compound  space group  system  method  remark  result  experimental value
Br2 I4 Sn3  P-3m1, No. 164  -  rev-vdW-DF2  -  formation energy -0.88 eV atom⁻¹  -
RbKBrI  P4/mmm  +0.8% biaxial strain in the (110) plane  PET-OMat-S+D3(BJ) (machine-learned potential)  -  volume 43.1 Å3/atom  -
Cr1 Cs4 Se4  I-42m, No. 121  -  PBEsol  -  density 4.249 g/cm³; mean NN distance 2.874 Å; unit-cell parameter a 7.085 Å; unit-cell parameter c 14.01 Å; average first-shell bond length around the Se site 2.315 Å  -
Co5 Pd3  R3m, No. 160  -  r2SCAN  -  volume 12.6 Å3/atom  -
Cr1 Ir1 Mn2  Fm-3m, No. 225  -  r2SCAN  doubtful: the run may have ended in a false, metastable or unconverged electronic or spin state  magnetic moment 2.78 Bohr magnetons per atom  -
Cu2GeSe3 (copper germanium selenide)  Cmc2_1, No. 36  -  N12-SX  -  computed VBM–CBM gap 0.87 eV  Cu2GeSe3 (Imm2): band gap = 0.78 eV (direct)
CoCu6  R-3  -  PBEsol  -  transverse wave speed cT in a polycrystalline solid 2.646 km s⁻¹; Debye temperature from elastic wave velocities 395.1 K  -
Al1 Ga1 S3  Cmc2_1, No. 36  -  TASK  -  computed direct band gap 3.787 eV  -
Gd1 Ge1 Pt3  P4mm, No. 99  -  LDA  -  computed VBM–CBM gap 0.00 eV  -
ordered Sc3Sb2Se0.5S0.5  C2, No. 5  -  PET-MAD-S 1.6 (machine-learned potential)  -  Hill shear modulus 46.47 GPa; Young's modulus E in the Hill approximation 114.2 GPa; ν_VRH 0.228; longitudinal acoustic velocity (polycrystalline average) 5.067 km s⁻¹; transverse wave speed cT in a polycrystalline solid 3.007 km s⁻¹; Debye temperature from elastic wave velocities 346.8 K  -
Al3 La1 Pd4  C2/m, No. 12  (0001) plane strained biaxially by +2%  PBEsol  doubtful: it relaxed to a cell whose proportions differ from the given one's by over 8%  mean density of states in a window of roughly ±0.2 eV centred on EF 0.511 states/eV per atom; strain energy 9.310 meV atom⁻¹; ⟨σ∥⟩ (tension positive) 4.320 GPa  -
Co1 Cu1 In1  I4mm, No. 107  -  PBEsol  -  mean density of states in a window of roughly ±0.2 eV centred on EF 0.688 states/eV per atom; average band velocity magnitude at EF 2.910 10⁵ m/s; Hill shear modulus 47.91 GPa; Young's modulus E in the Hill approximation 129.9 GPa; elastic stiffness c11 179.6 GPa; elastic stiffness c12 134.0 GPa  -
Co3 W1  Pm-3n, No. 223  FM ordering  AM05  -  magnetic moment 0.65 Bohr magnetons per atom  -
Bi1 In1 O2  C2/c, No. 15  -  PBEsol  -  volume 16.5 Å3/atom  -
Sb2O5 (antimony pentoxide)  C2/c, No. 15  -  r2SCAN  -  volume 11.5 Å3/atom  volume = 11.37 Å³/atom (diffraction)
NaHS (sodium hydrosulfide)  P2_1/m, No. 11  -  DD-PBE0  -  computed direct band gap 5.590 eV  -